{"compound": "FeCo3Ni3", "space_group": "R3m", "method": "SevenNet-0 (machine-learned potential)", "shear modulus (Hill average) [GPa]": 61.90, "Young's modulus (Hill average) [GPa]": 142.5, "elastic constant C11 [GPa]": 145.2, "elastic constant C12 [GPa]": -9.57, "elastic constant C13 [GPa]": 23.91, "elastic constant C33 [GPa]": 301.7}
{"compound": "spinel MgFe₂O₄", "method": "PET-OMat-S (machine-learned potential)", "remark": "not the ground state", "shear modulus (Hill average) [GPa]": 62.87, "Young's modulus (Hill average) [GPa]": 166.1, "elastic constant C11 [GPa]": 206.5, "elastic constant C12 [GPa]": 129.1, "elastic constant C44 [GPa]": 87.04, "Poisson's ratio (Hill average)": 0.321, "experimental value": "MgFe2O4 (alloy, Fd-3m): shear modulus = 80.1 GPa (ultrasonics at 300 MPa)"}